Simulation summary

With DFT-PBE, we obtain for Bi2Si2O7 [No. 147] a volume per atom of 21 A^3/atom.

With r2SCAN+U+rVV10, we obtain for LiV2O3(OH) [No. 11] a volume per atom of 9 A^3/atom.

Calculations on Rb4BaAs2 [No. 62] with r2SCAN+rVV10 yield a volume per atom of 40 A^3/atom.

Calculations on KTcO(PO4) [No. 91] with DFT-r2SCAN yield a volume per atom of 14 A^3/atom.

Calculations on Hf3Tl [R3m] with DFT-r2SCAN yield a volume per atom of 23 A^3/atom.

Calculations on Nb3Cu2As4 [P-3m1] with DFT-r2SCAN yield a volume per atom of 17 A^3/atom.

With r2SCAN+U+rVV10, we obtain for MnFeCl6 [No. 144] a volume per atom of 21 A^3/atom.

Experimentally, MnO (Fm-3m) has a volume of 10.97 Å³/atom (diffraction). With DFT-r2SCAN, we obtain for manganese monoxide [No. 216] a volume per atom of 13 A^3/atom.